{"compound": "Zr₂O₂Te", "space_group": "I4/mmm", "method": "r2SCAN", "average volume per atom [Å³/atom]": 15.8}
{"compound": "LaTi3O6", "space_group": "P212121", "method": "r²SCAN+U", "average volume per atom [Å³/atom]": 12.1}
{"compound": "ScMg₂N₂H", "space_group": "P3̄m1", "method": "r2SCAN", "average volume per atom [Å³/atom]": 11.2}
{"compound": "NaSr6BiPo6Te2", "space_group": "Fm-3m", "method": "r²SCAN+rVV10", "average volume per atom [Å³/atom]": 38.0}
{"compound": "VSnGa₂O₄", "space_group": "P2/c", "method": "r²SCAN+U+rVV10", "average volume per atom [Å³/atom]": 14.9}
{"compound": "NiB₃", "space_group": "P2₁", "method": "r2SCAN", "average volume per atom [Å³/atom]": 7.7}
{"compound": "K₂SiF₆", "space_group": "Fm3̄m", "method": "r²SCAN+rVV10", "average volume per atom [Å³/atom]": 13.8, "observed": "volume = 14.47 Å³/atom (diffraction)"}
{"compound": "Al₂CN", "space_group": "R3̄m", "method": "r2SCAN", "average volume per atom [Å³/atom]": 10.3}
{"compound": "K3SrF5", "space_group": "P-6m2", "method": "r2SCAN", "average volume per atom [Å³/atom]": 19.9}
{"compound": "face-centered cubic Rh", "method": "r2SCAN", "average volume per atom [Å³/atom]": 13.7, "observed": "volume = 13.75 Å³/atom (diffraction)"}
{"compound": "Mg₃SbP", "space_group": "P2₁/m", "method": "r²SCAN+rVV10", "average volume per atom [Å³/atom]": 22.6}
{"compound": "Ga₂BaGeTe₅", "space_group": "Pc", "method": "r2SCAN", "average volume per atom [Å³/atom]": 35.3}
{"compound": "RuY₂O₇", "space_group": "P2₁", "method": "r²SCAN+rVV10", "average volume per atom [Å³/atom]": 14.0}
{"compound": "CdC₂Br₂", "space_group": "P3̄m1", "method": "vdW-DF-cx", "average volume per atom [Å³/atom]": 22.3}
{"compound": "Ga₃P₄", "space_group": "Pmn2₁", "method": "r²SCAN+rVV10", "average volume per atom [Å³/atom]": 19.7}
{"compound": "NiCu₃O₆", "space_group": "P1", "method": "r²SCAN+U", "average volume per atom [Å³/atom]": 9.4}
{"compound": "orthorhombic CoTe₂", "space_group": "Pnnm", "method": "r2SCAN", "average volume per atom [Å³/atom]": 22.4, "observed": "volume = 21.60 Å³/atom (diffraction)"}
{"compound": "KNiCoSe2", "space_group": "C222", "method": "r2SCAN", "average volume per atom [Å³/atom]": 20.8}
{"compound": "BeF2", "space_group": "Ia-3d", "method": "r²SCAN0", "average volume per atom [Å³/atom]": 12.6, "observed": "BeF2 (P6222): volume = 12.43 Å³/atom (diffraction)"}
{"compound": "AlZn₃Sb₃", "space_group": "P4̄m2", "method": "r²SCAN+rVV10", "average volume per atom [Å³/atom]": 25.9}
{"compound": "WSc", "space_group": "P2/c", "method": "r2SCAN", "average volume per atom [Å³/atom]": 20.4}
{"compound": "SnCuW₂", "space_group": "P3", "method": "r2SCAN", "average volume per atom [Å³/atom]": 19.0}
{"compound": "CuPrO₃", "space_group": "Pnma", "method": "r²SCAN+U", "average volume per atom [Å³/atom]": 11.4}
{"compound": "PtNi₈", "space_group": "P3̄m1", "method": "r2SCAN", "average volume per atom [Å³/atom]": 11.3}